First-principles data

Formula; Space group; Case; observed; Method; Remark; Result
InSbSe₂Te; No. 160; +2% isotropic strain within the (0001) plane; -; GW (G₀W₀@PBE); doubtful: the step to a band edge, which was taken from another method's bands, may not hold here; theoretical E_gap 0.35 eV
MgLa₂O₄; No. 139; +1.6% isotropic strain within the (001) plane; -; r2SCAN; -; "strain energy per atom 4.904 meV/atom; ⟨σ∥⟩ (tension positive) 3.730 GPa"
ordered Ba₀.₇₅Sr₀.₂₅O; No. 221; -; -; PET-OMat-S (machine-learned potential); -; mean atomic volume 21.1 Å^3/atom
D022 VAl₃; No. 139; -; formation enthalpy = -111 kJ/mol, or -0.288 eV per atom (at 298 K, by calorimetry); MACE-MPA-0 (machine-learned potential); -; ΔHf -0.27 eV per atom
NiCu₃; No. 67; -; -; PBEsol; -; net magnetic moment μ 0.06 μB/atom
ordered Hf₀.₂₅Zr₀.₂₅Ti₀.₅O₂; No. 35; under uniaxial strain of +0.5% in the [100] direction; -; PBEsol; doubtful: the result may have an error that comes from the set-up or the analysis; conduction-band effective mass 1.90 m_e
CaTi₂GeO₆; No. 225; at 9 GPa; -; optB88-vdW; doubtful; hole effective mass (harmonic mean over directions) 1.256 m_e
RuFe₂Pt; No. 123; under uniaxial strain of +0.8% in the [110] direction; -; PBEsol; -; net magnetic moment μ 0.00 μB/atom
WMoIrPt; Pmm2; +2% uniaxial strain along [001], other dimensions held; -; PBE; -; theoretical E_gap 0.00 eV
Cd2Zn3Se2Te3; Cm; -; -; revPBE; -; mean atomic volume 30.2 Å^3/atom
WN; P63mc; +1.5% biaxial strain in the (0001) plane; -; PBEsol; -; "density of states N(E) averaged over approximately EF ± 0.2 eV 0.688 states/eV per atom; Fermi velocity averaged over the Fermi surface 3.848 10⁵ m/s; strain energy per atom 6.422 meV/atom; ⟨σ∥⟩ (tension positive) 6.406 GPa"
Nb2ZrPdSi4; Pm; -; -; PBEsol; -; ΔHf -0.58 eV per atom
HgTe; F-43m; -; HgTe (zinc blende, F-43m): highest zone-centre phonon = 116 cm⁻¹ (film, 1.5 K, resonant Raman scattering); MACE-MPA-0+D3(BJ) (machine-learned potential); without LO-TO splitting; ω_max(Γ) 106 1/cm
ordered Mg₀.₅Zn₀.₅S₀.₇₅Se₀.₂₅; No. 156; -; -; PBEsol; -; bulk modulus B0 64 GPa
TaNbVN3; P3m1; +3.6% biaxial strain in the (0001) plane, other dimensions held; -; PBE; doubtful; density of states N(E) averaged over approximately EF ± 0.2 eV 0.156 states/eV per atom
SiGe; Pmc21; -; -; Tersoff (force field); -; bulk modulus B0 86 GPa